DFT results

Q: What does r2SCAN+rVV10 give for interstitial Fe in In4As3P in Pmm2 (remark: may include the filling of a band)?
A: The single-atom iron binding energy in the host is -2.68 eV.

Q: What does r2SCAN meta-GGA give for PrPa2O6 in P-3m1?
A: The ΔEf is -3.90 eV/atom.

Q: What does r2SCAN+U give for V5O12 in P2_1/c?
A: The density ρ is 2.97 g/cm3 and the energy above the convex hull of competing phases is 26 meV/atom.

Q: What does r2SCAN meta-GGA give for the (010) facet of ordered In0.125Al0.875N in Cm?
A: The surface energy σ is 2.97 J/m^2.

Q: What does r2SCAN meta-GGA give for the (101) facet of Mn11Sb8 in Pnma (remark: perhaps lowered by a distortion)?
A: The surface energy σ is 0.57 J/m^2.

Q: What does r2SCAN+rVV10 give for Fe5Ni in Cmmm?
A: The ΔEf is -0.04 eV/atom.

Q: What does r2SCAN meta-GGA give for TiNb12Sn3 in Pmmm?
A: The ΔEf is -0.19 eV/atom.

Task: estimate the r2SCAN meta-GGA result for CaGaO(BO3) in Ccc2.
Answer: average volume per atom 13.4 Å³ per atom
Measurements on it find a volume of 13.38 Å³/atom (diffraction).